Calculations on LaNi2Sn2 [I4/mmm] with DFT-PBE yield a near-Fermi-level density of states (DOS, window half-width ≈ 0.2 eV) of 0.792 states/eV per atom, an isotropically averaged Drude plasma energy of 4.434 eV, a ħω_p,ab of 4.066 eV, an intraband plasma energy for polarisation parallel to the c axis of 5.091 eV, a mean ρ_0 × λ over crystal directions of 12.43 10⁻¹⁶ Ω m² and a basal-plane ρλ of 14.10 10⁻¹⁶ Ω m². With DFT-PBEsol, we obtain for Ga3BSb4 [R3m] a density of 5.684 g/cm3, a mean nearest-neighbor separation of 2.502 Å, a unit-cell parameter a of 4.167 Å, a cell parameter along the c axis of 41.20 Å and an average nearest-neighbor distance at the 4-coordinate B site of 2.442 Å. Calculations on Ni3Cu5 [P2/m] (+0.75% (010) biaxial strain) with revPBE (remark: doubtful) yield a near-Fermi-level density of states (DOS, window half-width ≈ 0.2 eV) of 0.923 states/eV per atom. With DFT-PBE, we obtain for TaW [Cmmm] a polycrystalline shear wave velocity of 2.066 km s⁻¹ and a Θ_D (elastic) of 269.1 K. Calculations on Sn3HfF10 [Pmmm] with HSE06@PBE yield a theoretical band gap of 3.34 eV. Calculations on WSSe [P3m1] (+0.8% (0001) biaxial strain) with GFN1-xTB (tight binding) yield a mean atomic volume of 18.1 Å³/atom. With PBE+U, we obtain for Sr2LuCr3O8 [P4/mmm] a magnetic moment of 0.00 Bohr magnetons per atom. With DFT-PBEsol, we obtain for B4As3Sb [Cm] (-1% (001) biaxial strain) a strain energy per atom of 2.911 meV/atom and a mean in-plane normal stress in the tension-positive convention of -3.163 GPa. With rev-vdW-DF2, we obtain for a sheet of GeSb2Se4 (-2% uniaxial strain in its plane, at right angles to a shortest lattice vector) a mean nearest-neighbor separation of 2.765 Å, a thickness between the outermost atoms of 10.60 Å, a shortest Sb nearest-neighbour distance of 2.776 Å, a maximum distance from Sb to its first-shell neighbors of 2.997 Å and a transverse in-plane strain ε_trans of 0.624 %. With MACE-MPA-0 (machine-learned potential), we obtain for MgPbCSe [R3m] a mean atomic volume of 23.8 Å³/atom. Calculations on CrFeO3 [R32] with DFT-PBE yield a maximum site-projected spin moment of 3.463 μ_B. Experimentally, unstrained MgSiN2 (wurtzite-type superstructure, orthorhombic, Pna21) has a band gap of 5.6 eV (powder, X-ray absorption and emission spectroscopy). With DFT (LDA), we obtain for orthorhombic magnesium silicon nitride (-2% strain applied along the [100] axis) a theoretical band gap of 4.05 eV. With DFT-PBEsol, we obtain for Ti2CuZnSi4 [P-4m2] a mean atomic volume of 13.6 Å³/atom. Experiment gives NiAs (P63/mmc) at ambient pressure a volume of 14.07 Å³/atom (diffraction). Calculations on nickeline (NiAs) [P63/mmc] (at 10 GPa) with PET-OMat-S (machine-learned potential) yield a mean atomic volume of 13.5 Å³/atom. Calculations on PbCaH4 [Pmn2_1] with DFT-PBEsol yield a near-Fermi-level density of states (DOS, window half-width ≈ 0.4 eV) of 0.038 states/eV per atom, a Voigt–Reuss–Hill shear modulus of 17.71 GPa, a Young's modulus (Voigt–Reuss–Hill average) of 46.29 GPa, a Poisson's ratio (Hill) of 0.307, a longitudinal wave speed c_L in a polycrystal of 3.363 km s⁻¹ and a polycrystalline shear wave velocity of 1.775 km s⁻¹. With DFT-PBE, we obtain for AgPd2Sn [F-43m] a mean atomic volume of 17.3 Å³/atom.